DFT results

formula  symmetry  case  theory  remark  result  measured
ReMo2S5Se  -  sheet, +2% uniaxial strain along a shortest lattice vector  WC  -  calculated band-gap energy 0.0 eV  -
1T-HfSe2  P-3m1  +2.4% shear strain between [11-20] and [0001]  PBE0  -  calculated minimum direct band gap 2.860 eV  unstrained HfSe2 (1T, P-3m1): smallest direct gap 2.02 eV (reflectivity)
cubic BiAlO3  -  -  GGA-PBE  -  average volume per atom 11 Å3/atom  -
Fe2Ge  P63/mmc  -  GGA-PBEsol  -  average volume per atom 12 Å3/atom  -
Pb2TiSnO6 (lead titanium tin oxide)  #123  P4/mmm order with 33% unlike pairs  DFT-LDA  doubtful: it includes the strain energy of another functional's geometry  relative energy E_rel (reference: Fm-3m ordering) 13.24 meV/atom  -
ReMoS2Te2  #6  at 2 GPa  PBE+D3(BJ)  -  longest Re bond length in the first coordination shell 2.839 Å; volumetric strain -3.568 %  -
Al3In2P2As3  #160  -1% biaxial strain in the (11-20) plane  RPBE  -  electron band mass 0.09 m_0  -
ZrPt2NiSi4 (zirconium platinum nickel silicide)  #6  -1.2% uniaxial strain along [001]  GGA-PBEsol  -  calculated band-gap energy 0.0 eV  -
CdI2  -  sheet, +0.8% biaxial strain in its plane  DFT-LDA  -  calculated minimum direct band gap 2.646 eV  -
Lu4ScGaAl2O12  R3  -1.2% uniaxial strain along [1-100]  GGA-PBEsol  -  calculated minimum direct band gap 3.756 eV  -
L10 CoPt  P4/mmm  -  MACE-MPA-0 (machine-learned potential)  -  heat of formation -0.1 eV per atom  -
FeOsBi2I2 (iron osmium bismuth iodide)  #10  +3% biaxial strain in the (100) plane, other dimensions held  GGA-PBEsol  -  average distance from each atom to its closest neighbor 2.663 Å; minimum first-shell distance around Fe 2.597 Å; longest Fe bond length in the first coordination shell 2.774 Å  -
Hg5S4Se  #119  -  PET-OMAD-S (machine-learned potential)  -  average volume per atom 26 Å3/atom  -
Al4P3N  #215  -  r²SCAN  -  electron band mass 0.28 m_0  -
LaLuSe3  P21/m  -  GGA-PBE  doubtful  unit-cell edge length a 6.809 Å; conventional unit cell angle β 95.95 degrees  -
Ir2Sb (iridium antimonide)  #225  -  AM05  -  lowest ω_opt(Γ) (< 0 if imaginary) 154.4 cm^-1  -